MgCrO4·5H2O (P-1): calculated and measured properties

Density
- calculated, r²SCAN+rVV10: 2.08 g/cm³
- measured: 1.954 g/cm³ (triclinic, from specific gravity)

Volume
- calculated, r²SCAN+rVV10: 8.78 Å³/atom
- measured: 9.14 Å³/atom (296 K, diffraction)